Calculated properties

| formula | space group | case | experiment | functional | remark | result |
|---|---|---|---|---|---|---|
| Ba3TiO5 | I4/mcm | at 4 gigapascals | - | DFT-PBE | doubtful | mean electron mass 1.35 m_e |
| Pt | Fm-3m | at 10 GPa | Pt (Fm-3m) at ambient pressure: volume = 15.08 Å³/atom (diffraction) | PET-OMAD-S (machine-learned potential) | - | volume 14 Å³/atom |
| WAsI | P-6m2 | - | - | DFT (LDA) | - | energy of formation 0.2 eV/atom |
| ferroelectric lithium metaniobate | R3c | +1.2% uniaxial strain parallel to [0001] | unstrained LiNbO3 (R3c): volume = 10.62 Å³/atom (293 K, diffraction) | PET-MAD-S 1.6+D3(BJ) (machine-learned potential) | - | volume 10 Å³/atom |
| AgCuCl2 | R3m | at 3 gigapascals | - | GFN1-xTB (tight binding) | - | lowest optical phonon at the zone centre (negative if imaginary) 31.59 cm⁻¹ |
| Ta2CrMoP4 | Pm | - | - | DFT-r2SCAN | doubtful | theoretical band gap 0.0 eV |
| cubic perovskite CsCaF3 | Pm-3m | - | - | SCAN | - | theoretical band gap 8.0 eV |
| AuPbO2 | P63/mmc | +0.8% uniaxial strain parallel to [0001] | - | DFT-PBEsol | - | density of states within about 0.2 eV of the Fermi level 0.365 states/eV per atom; energy relative to the unstrained cell 0.439 meV/atom; uniaxial stress, positive in tension 0.973 GPa |